[r2SCAN] Au₂MgBaSi₂ (P3̄m1): calculated band gap = 0.00 eV
[MACE-MPA-0 (machine-learned potential)] CoMo (Pmma): volume = 12.9 Å³ per atom
[PBEsol] ordered Sc₀.₄Ga₀.₄In₀.₂N (Immm): bulk modulus = 204 GPa
[MACE-MPA-0 (machine-learned potential)] NaAlO2 (I-42d): volume = 12.8 Å³ per atom
[LAK] Hg₂Cd₂Mg₂TeS₅ (C2): calculated band gap = 1.33 eV
[PBEsol] ordered Sc₀.₅In₀.₂₅Al₀.₂₅N (R3̄m): bulk modulus = 213 GPa
[PBEsol] ThLi₂Rb₂O₄ (C2/m), +1.5% (010) biaxial strain: volume = 16.3 Å³ per atom
[PET-OMAD-S (machine-learned potential)] VTi₃C₂N₂ (P4mm): shear modulus (Hill average) = 175.4 GPa, Young's modulus (Hill average) = 431.8 GPa, elastic constant C11 = 506.9 GPa, elastic constant C12 = 199.4 GPa, elastic constant C13 = 114.5 GPa, elastic constant C33 = 538.7 GPa
[PBEsol] AlIn₂Ir₃ (P4/mmm), (001) plane strained biaxially by +3.6%, remaining dimensions unchanged: density of states within about 0.2 eV of the Fermi level = 0.348 states/eV per atom, energy relative to the unstrained cell = 52.45 meV/atom, mean in-plane stress, positive in tension = 13.78 GPa
[MS-PBEl] In₃MgBa₂ (Cm): density of states within about 0.2 eV of the Fermi level = 0.516 states/eV per atom
[rSCAN] SrTe (R3m): volume = 38.2 Å³ per atom
[EAM (force field)] Mo₂Ta (Cmcm) (remark: without LO-TO splitting): top optical phonon = 254 cm⁻¹
[r2SCAN] Tl₂Ba₂O₅ (Ima2): energy of formation = -1.76 eV per atom
[HSE06] AlCdAsSe (R3m), -3% (0001) biaxial strain: calculated smallest direct gap = 1.901 eV
[PBEsol] AlAgZr₂ (P4/mmm): density of states within about 0.2 eV of the Fermi level = 0.811 states/eV per atom, mean Fermi velocity = 3.790 10⁵ m/s, shear modulus (Hill average) = 50.46 GPa, Young's modulus (Hill average) = 131.9 GPa, elastic constant C11 = 152.1 GPa, elastic constant C12 = 87.59 GPa
[PBEsol] alpha-Ti (P63/mmc), -2% uniaxial strain along [0001]: resistivity times mean free path, ρλ (in the basal plane) = 11.62 10⁻¹⁶ Ω m², resistivity times mean free path, ρλ (along c) = 10.31 10⁻¹⁶ Ω m², energy relative to the unstrained cell = 2.677 meV/atom, uniaxial stress, positive in tension = -3.010 GPa
[SCAN+rVV10] MgTe (P4₂/mnm), at 0.5 GPa: volume = 34.2 Å³ per atom [measured: MgTe (P63mc) at ambient pressure: volume 33.00 Å³/atom (diffraction)]
[HSE06] FeRbF₆ (R3̄m), in the unit cell of RbRuF₆: mean distance to the nearest neighbour = 1.917 Å, mean distance from the Fe site to its 6 nearest neighbours = 1.744 Å
[PET-OMAD-S (machine-learned potential)] Pb2Sn2TeS2Se (Cm): bulk modulus = 46 GPa
[r2SCAN+rVV10] Sn₂NiOsNb₂ (I4̄2d): energy of formation = -0.31 eV per atom
[r2SCAN+D3(BJ)] InBiSb2Se2Te4 (Pm): calculated band gap = 0.28 eV
[DD-RSH-CAM] ordered Hg₀.₅Cd₀.₅S (Cm), in the unit cell of HgZnS₂ (remark: doubtful: a control may not isolate what it is meant to, or may not be quite as described): calculated smallest direct gap = 1.880 eV
[LDA] PdZnSc₂ (Fm3̄m): density of states within about 0.2 eV of the Fermi level = 0.639 states/eV per atom, mean Fermi velocity = 4.332 10⁵ m/s
[SCAN] Ba3SrCd2Sb4 (Cm) (remark: doubtful: it includes the strain energy of another functional's geometry): energy of formation = -1.00 eV per atom
[LDA] Cu2PdZn4 (I4/mmm): energy of formation = -0.11 eV per atom
[DD-RSH-CAM] AlInGa2S4Se2 (P1), +2.4% uniaxial strain along [010]: calculated band gap = 2.10 eV
[r2SCAN+SOC] AlYMgSi₂ (P3m1): volume = 21.3 Å³ per atom
[rVV10] MoSbBi (I4/mmm): lowest optical phonon at the zone centre (negative if imaginary) = 10.10 cm⁻¹
[HSE06] ordered BeSn₀.₅Ge₀.₅As₂ (I4̄), +1% (001) biaxial strain: calculated band gap = 1.33 eV
[r2SCAN] SnInNaO₄ (I4̄): lowest optical phonon at the zone centre (negative if imaginary) = 133.3 cm⁻¹, mean electronic relative permittivity = 3.075, long-wavelength refractive index (mean over directions) = 1.754, birefringence (extraordinary less ordinary index) = 0.064
[LDA] Sn₂LaBaO₆ (Fm3̄m), in the unit cell of BaLaAl₂O₆ (remark: doubtful: the average over energy may be far from the value at the Fermi level itself, and can even change the other way): density of states within about 0.2 eV of the Fermi level = 0.416 states/eV per atom
[PBEsol] PtMnO₃ (R3̄): lowest optical phonon at the zone centre (negative if imaginary) = 130.4 cm⁻¹